According to r2SCAN, Ta<sub>2</sub>Co<sub>3</sub>Ir intermetallic in R-3m, no. 166 has a ρ of 14.76 g/cm³, a mean NN distance of 2.526 Å, an a-axis lattice constant of 4.714 Å, a length of lattice vector c of 12.82 Å and an average distance from the Ta site to its 16 nearest neighbors of 2.903 Å. According to r2SCAN, pyrochlore O<sub>7</sub>Sc<sub>2</sub>Si<sub>2</sub> has a ρ of 4.261 g/cm³, a mean NN distance of 1.845 Å, an a-axis lattice constant of 9.301 Å and an average distance from the Si site to its 6 nearest neighbors of 1.781 Å. Experimentally, it has a density of 4.28 g/cm³ (pyrochlore) and a = 9.287 Å (powder, X-ray diffraction). According to PBEsol, strontium yttrium gold sulfide (SrYAuS<sub>3</sub>) in C2/m, no. 12 has a ρ of 5.829 g/cm³, a mean NN distance of 2.649 Å, an a-axis lattice constant of 17.38 Å, a b lattice parameter of 3.899 Å, a length of lattice vector c of 8.075 Å and a cell angle beta (conventional cell) of 101.9 degrees. At the r2SCAN level, Nb2Ir2In in P4/mbm shows a ρ of 13.00 g/cm³, a mean NN distance of 2.747 Å, an a-axis lattice constant of 7.709 Å, a length of lattice vector c of 2.944 Å and an average distance from the Ir site to its 11 nearest neighbors of 2.816 Å. According to r2SCAN, aluminum telluride (Al<sub>2</sub>Te<sub>3</sub>) in R-3c, no. 167 has a ρ of 5.370 g/cm³, a mean NN distance of 2.766 Å, an a-axis lattice constant of 7.015 Å, a length of lattice vector c of 19.02 Å and an average distance from the Al site to its 6 nearest neighbors of 2.805 Å. As measured, Al2Te3 (defect wurtzite) has a density of 4.5 g/cm³. At the r2SCAN level, Nb<sub>2</sub>CrMo intermetallic in P4/mmm, no. 123 shows a ρ of 8.796 g/cm³, a mean NN distance of 2.735 Å, an a-axis lattice constant of 4.460 Å, a length of lattice vector c of 3.167 Å and an average distance from the Nb site to its 8 nearest neighbors of 2.735 Å. At the r2SCAN level, Fe2Rh5Cu in I4/mmm shows a ρ of 10.79 g/cm³, a mean NN distance of 2.642 Å, an a-axis lattice constant of 5.380 Å, a length of lattice vector c of 7.332 Å and an average distance from the Cu site to its 12 nearest neighbors of 2.658 Å. At the r2SCAN level, potassium palladium sulfide (K<sub>2</sub>PdS<sub>2</sub>) in Pbam, no. 55 shows a ρ of 3.379 g/cm³, a mean NN distance of 2.733 Å, an a-axis lattice constant of 6.899 Å, a b lattice parameter of 9.971 Å, a length of lattice vector c of 3.553 Å and a minimum pair distance r<sub>min</sub> around Pd sites of 2.375 Å. According to rVV10, CrGeO3 in Pmma (spins ferromagnetic) has a ρ of 4.607 g/cm³ and a mean NN distance of 1.858 Å. According to PBEsol, Sr2HfBiO6 in R3 has a ρ of 7.510 g/cm³, a mean NN distance of 2.164 Å, an a-axis lattice constant of 5.925 Å, a length of lattice vector c of 14.38 Å and an average distance from the Sr site to its 6 nearest neighbors of 2.629 Å. According to r2SCAN, As<sub>5</sub>B<sub>3</sub>In<sub>4</sub>N<sub>2</sub> in R3m, no. 160 has a ρ of 6.031 g/cm³, a mean NN distance of 2.224 Å, an a-axis lattice constant of 3.146 Å, a length of lattice vector c of 86.20 Å and a B-site bond distance averaged over the first neighbor shell of 1.902 Å. According to r2SCAN, AsCu<sub>4</sub>N<sub>7</sub> in R3, no. 146 has a ρ of 5.259 g/cm³, a mean NN distance of 1.564 Å, an a-axis lattice constant of 7.044 Å, a length of lattice vector c of 9.416 Å and an average distance from the Cu site to its 6 nearest neighbors of 2.254 Å. According to r2SCAN+rVV10, titanium molybdenum rhenium telluride (TiMoReTe<sub>6</sub>) in P3m1, no. 156 has a ρ of 7.674 g/cm³, a mean NN distance of 2.729 Å, an a-axis lattice constant of 3.651 Å, a length of lattice vector c of 20.54 Å and an average distance from the Te site to its 3 nearest neighbors of 2.730 Å. At the r2SCAN level, Mg3WNi12 in P4/mmm shows a ρ of 8.533 g/cm³, a mean NN distance of 2.528 Å, an a-axis lattice constant of 3.605 Å, a length of lattice vector c of 14.39 Å and an average distance from the Ni site to its 12 nearest neighbors of 2.548 Å. According to PBEsol, scandium bismuth aluminum oxide (ScBi<sub>3</sub>Al<sub>2</sub>O<sub>9</sub>) in C2/m, no. 12 has a ρ of 8.296 g/cm³, a mean NN distance of 2.004 Å, an a-axis lattice constant of 16.23 Å, a b lattice parameter of 5.423 Å, a length of lattice vector c of 3.957 Å and a cell angle beta (conventional cell) of 90.41 degrees. At the r2SCAN level, tantalum tungsten nitride (Ta<sub>5</sub>W<sub>3</sub>N<sub>6</sub>) in C2/m, no. 12 shows a ρ of 16.00 g/cm³, a mean NN distance of 2.136 Å, an a-axis lattice constant of 6.141 Å, a b lattice parameter of 8.463 Å, a length of lattice vector c of 6.150 Å and a cell angle beta (conventional cell) of 90.13 degrees.